Simulation summary

| formula | symmetry | case | functional | result | experiment |
|---|---|---|---|---|---|
| CaZnSbH | R-3m | (11-20) facet, 8.6 Å thick film | optB88-vdW | calculated smallest direct gap 1.406 eV | - |
| ordered Mg0.4Zn0.6S0.2Se0.8 | R3m | - | DFT (r2SCAN) | calculated smallest direct gap 2.162 eV | - |
| hexagonal YH3O3 | P63/m | (10-10) surface, 10.8 Å film | hybrid DFT (HSE06) | calculated smallest direct gap 5.385 eV | - |
| ScTeI | Pmmn | sheet, 1 layer | HISS | calculated smallest direct gap 1.925 eV; hole mass (harmonic mean over directions) 0.268 m_e | - |
| AgCl | R3m | (11-20) facet, 4.2 Å thick film | HSE12 | calculated smallest direct gap 3.830 eV | bulk AgCl (Fm-3m): smallest direct gap 5.15 eV (single crystal, direct transition at zone centre) |
| Zn5SSe2Te2 | Cm | - | optB88-vdW | calculated smallest direct gap 1.026 eV | - |
| RbCuC2 | P4/mmm | (110) facet, 9.5 Å thick film | DFT (r2SCAN) | calculated smallest direct gap 1.964 eV | - |
| Li5CuO4 | C2/m | (100) facet, 8.9 Å thick film | hybrid DFT (HSE06) | calculated smallest direct gap 2.436 eV | - |
| GaTaO4 | C2/m | (100) facet, 12.0 Å thick film | hybrid DFT (HSE06) | calculated smallest direct gap 3.479 eV | - |
| BaNCOI | Pnma | (001) surface, 5.9 Å film | DFT (PBEsol) | calculated smallest direct gap 4.249 eV | - |
| Ruddlesden-Popper Ba2SnO4 | I4/mmm | (100) surface, 8.3 Å film | hybrid DFT (HSE06) | calculated smallest direct gap 3.668 eV | - |
| Fr2ScInCl6 | Fm-3m | - | HSEsol | calculated smallest direct gap 3.894 eV | - |
| MgPb2S2Se | P3m1 | (11-20) surface, 10.1 Å film | HSE03 | calculated smallest direct gap 1.336 eV | - |
| ordered Hf0.8Zr0.2Se1.6Te0.4 | Cm | sheet, layer number N = 1 | HSE06+D3(BJ) | calculated smallest direct gap 0.516 eV | - |
| CsLiTeCl6 | P312 | - | HSE03 | calculated smallest direct gap 3.754 eV | - |
| Mg2Cd3SSe4 | R3m | (11-20) surface, 4.2 Å film | HISS | calculated smallest direct gap 3.644 eV | - |
| KLi2F3 | I4/mmm | (100) facet, 9.4 Å thick film | r²SCAN+D3(BJ) | calculated smallest direct gap 7.088 eV | - |
| Si | C2/m | (100) facet, hydrogen-terminated film, 12.0 Å thick | hybrid DFT (HSE06) | calculated smallest direct gap 1.612 eV; surface energy relative to the bulk and H2 molecules 0.021 J/m² | bulk Si (Fd-3m): smallest direct gap 3.5 eV (298 K, at zone centre) |
| YMoN3 | P21/m | (110) facet, 6.0 Å thick film | DFT (r2SCAN) | calculated smallest direct gap 1.911 eV | - |
| Pb2CdTe3 | P-3m1 | (10-10) facet, 11.6 Å thick film | optB88-vdW | calculated smallest direct gap 0.762 eV | - |
| SrIn2I4 | C2/m | - | DFT (PBEsol) | calculated smallest direct gap 2.349 eV | - |
| MgAcReO6 | P312 | (11-20) facet, 10.5 Å thick film | DFT (PBEsol) | calculated smallest direct gap 0.952 eV | - |
| RhTeBr | C2/m | sheet, 2 layers | rVV10 | calculated smallest direct gap 0.739 eV | - |
| Te | Pm-3m | (111) surface, 10.9 Å film | MVS | calculated smallest direct gap 0.855 eV | bulk Te (P3121): band gap 0.33 eV |
| Sr2PtNiO6 | R-3 | (11-20) facet, 5.6 Å thick film | DFT (r2SCAN) | calculated smallest direct gap 0.360 eV | - |
| In3NAsSb | Cm | (010) facet, 4.1 Å thick film | hybrid DFT (HSE06) | calculated smallest direct gap 2.376 eV | - |
| SrLaCuTe3 | P21/m | (010) facet, 4.4 Å thick film | hybrid DFT (HSE06) | calculated smallest direct gap 2.853 eV | - |
| BeZnS2 | - | (11-20) film, ~7 Å thick ({110} of the parent cubic lattice) | hybrid DFT (HSE06) | calculated smallest direct gap 4.558 eV | - |
| Ca4BiTe2I | I4/mmm | (100) facet, 9.5 Å thick film | hybrid DFT (HSE06) | calculated smallest direct gap 1.824 eV | - |
| ordered InP0.5As0.5 | Cm | (010) facet, 10.6 Å thick film | hybrid DFT (HSE06) | calculated smallest direct gap 1.509 eV | - |
| K2CdSbH | P21/m | (100) facet, 14.1 Å thick film | DFT (r2SCAN) | calculated smallest direct gap 1.133 eV | - |
| ilmenite-type ZnGeO3 | R-3 | - | GW (G0W0 from r²SCAN) | calculated smallest direct gap 4.983 eV | - |